Simulation summary

[DFT-PBEsol] face-centered cubic silver (111), t_film = 7.0 Å: vacuum work function = 4.5 eV; vs experimental value: work function = 4.6 eV (fcc, (111) face, 300 K, UPS secondary electron cutoff)
[DFT-PBEsol] AlGaB2N4 (#156), neutral N vacancy defect (VN) (next to 4 B), supercell size: 32 atoms, reference: pure elements (remark: doubtful: it includes the strain energy of another functional's geometry): formation enthalpy = 5.6 eV
[HSE06@PBE] Al4Ga3InO12 (#146): theoretical band-gap energy = 5.2 eV
[DFT (LDA)] Al3YO6 (#146), neutral O vacancy defect (VO) (4-fold site), supercell size: 40 atoms, reference: pure elements: formation enthalpy = 7.1 eV
[DFT-PBEsol] WSiC2 (P3m1), (11-20) surface, 6.2 Å film: electron affinity (EA) = 4.6 eV
[LAK] TiSnSrBaO6 (#25) (remark: doubtful): hole effective mass (harmonic mean over directions) = 1.171 m0
[DFT (LDA)] NbTi3N4 (11-20) (#166), t_film = 4.5 Å: surface formation energy = 3.2 J m⁻²
[HSE06@PBE] BaCO3 (barium carbonate) (#160), (11-20)-oriented surface, t_film = 8.1 Å: theoretical band-gap energy = 5.4 eV
[DFT (LDA)] Na2Se3 (sodium triselenide) (#36): electron effective mass = 0.27 m0
[DFT-PBEsol] Zr2HfS6 (#164): lattice parameter a = 4.686 Å, c = 8.680 Å
[DFT-PBE] PdAgAu2 (11-20) (#187), t_film = 7.2 Å: surface formation energy = 1.1 J m⁻²
[DFT-PBEsol] Ni2GeSi (Pmn21): formation energy = -0.5 eV/atom
[DFT-PBEsol] ZnSnP2 (zinc tin phosphide) (#43): average volume per atom = 22 Å³ per atom
[optB88-vdW] AlIn2ScO6 (#146), neutral In antisite on the Al site (InAl), supercell size: 40 atoms, reference: pure elements (remark: doubtful: it includes the strain energy of another functional's geometry): formation enthalpy = 5.1 eV
[DFT-PBEsol] Pb3SSe2 (010) (#71), t_film = 9.1 Å: electron affinity (EA) = 3.7 eV
[PBE+D3(BJ)] GaIn3TeSe3 (#8): hole effective mass (harmonic mean over directions) = 0.114 m0
[DFT (LDA)] AlGa2As3 (#44) (remark: doubtful: it includes the strain energy of another functional's geometry): formation energy = -0.4 eV/atom
[DFT-PBEsol] B2NP (11-20) (#160), t_film = 4.4 Å (remark: doubtful: it includes the strain energy of another functional's geometry): surface formation energy = 1.1 J m⁻²
[DFT (r2SCAN)] Co2CsAs2 (#139): lattice parameter a = 3.780 Å, c = 15.07 Å
[PBE0] CaAgP (P-62m) (remark: doubtful: the step to a band edge, which was taken from another method's bands, may not hold here): theoretical band-gap energy = 0.0 eV
[r2SCAN+rVV10] Ge3Bi2Te6 (#8), neutral Te vacancy defect (VTe) (site 2 of 6), supercell size: 33 atoms, reference: pure elements (remark: doubtful: it includes the strain energy of another functional's geometry): formation enthalpy = 2.2 eV
[DFT-PBEsol] BeLa3PS4 (P-43m): lattice parameter a = 6.074 Å
[DFT-PBEsol] HgCd4ZnS6 (#6): hole effective mass (harmonic mean over directions) = 0.244 m0, formation energy referenced to the Pm phases of Cd5HgS6 and Zn5HgS6 = 7.575 meV per atom
[PET-OMAD-S (machine-learned potential)] Mg2Zn2S3Se (P3m1), (11-20) surface, 7.9 Å film: surface formation energy = 0.5 J m⁻²
[DFT (r2SCAN)] Ru (Fm-3m), Fe substituting for Ru, 1 in 27: density of states within about 0.4 eV of the Fermi energy = 0.989 states/eV per atom, degree of spin polarisation around EF = -1.76 %, M_tot per cell = 1.871 μB, max. atomic spin moment ms = 2.797 μB
[DFT-PBEsol] NiFe2 (#71), neutral Fe antisite on the Ni site (FeNi), calculated in a cell of 27 atoms: density of states within about 0.4 eV of the Fermi energy = 1.074 states/eV per atom, degree of spin polarisation around EF = -28.04 %, max. atomic spin moment ms = 2.562 μB
[DFT-PBE] TaWMo2Ge4Si4 (Imm2): density of states within about 0.4 eV of the Fermi energy = 0.296 states/eV per atom
[DFT (LDA)] MnCr2O4 (manganese chromite) (#109), Sn on the Cr site (SnCr), site fraction 1/8: ΔE_sub = 2.6 eV
[r2SCAN+D3(BJ)-ATM] Nb4CP3 (P3m1), S substituting for P (site 3 of 6), 16.7% S: density of states within about 0.4 eV of the Fermi energy = 0.460 states/eV per atom
[DFT-PBE] PbC2O4 (lead oxalate) (#2), 2D sheet, number of layers: 1: VBM depth below vacuum = 5.8 eV
[DFT-PBE] GaInPSb (11-20) (#160), t_film = 6.4 Å: VBM depth below vacuum = 4.9 eV
[DFT-PBE] VNbAs4 (010) (#8), t_film = 10.1 Å: surface formation energy = 1.5 J m⁻²